Calculated properties

With r2SCAN meta-GGA, we obtain for monoclinic GdNaS4Si (space group P2_1/c, No. 14) a volume per atom of 23.2 A^3/atom.
Calculations on tetragonal Cl4In2Mg (space group I-42d, No. 122) with DFT (PBE) yield a volume per atom of 33.0 A^3/atom.
Calculations on tetragonal BaMg2N2 (space group I4/mmm, No. 139) with r²SCAN+rVV10 yield a volume per atom of 15.6 A^3/atom.
Calculations on monoclinic Cl3I4P (space group P2_1/m, No. 11) with r²SCAN+D4 yield a volume per atom of 40.4 A^3/atom.
With r2SCAN meta-GGA, we obtain for TaOsP (space group Pnma) a volume per atom of 14.2 A^3/atom.
With r2SCAN meta-GGA, we obtain for tetragonal CoNaS2 (space group I-42d, No. 122) a volume per atom of 19.6 A^3/atom.
Calculations on monoclinic Ni5O8 (space group C2/m, No. 12) with r²SCAN+U yield a volume per atom of 9.5 A^3/atom.
With r²SCAN+rVV10, we obtain for Co2O3 (space group R-3c) (no spin) a volume per atom of 8.3 A^3/atom.
With r²SCAN+U, we obtain for CsFeO3 (space group P63/mmc) a volume per atom of 17.0 A^3/atom.
Calculations on CaTa2O6 (space group C2/c) with DFT (PBE) yield a volume per atom of 13.1 A^3/atom. Experiment gives CaTa2O6 (Pnma) a volume of 12.41 Å³/atom (diffraction).
With r2SCAN meta-GGA, we obtain for hcp Mg (space group P63/mmc) a volume per atom of 22.6 A^3/atom. Measurements on it find a volume of 23.24 Å³/atom (diffraction).
With r2SCAN meta-GGA, we obtain for tetragonal SiTiZr (space group I4/mmm, No. 139) a volume per atom of 17.7 A^3/atom.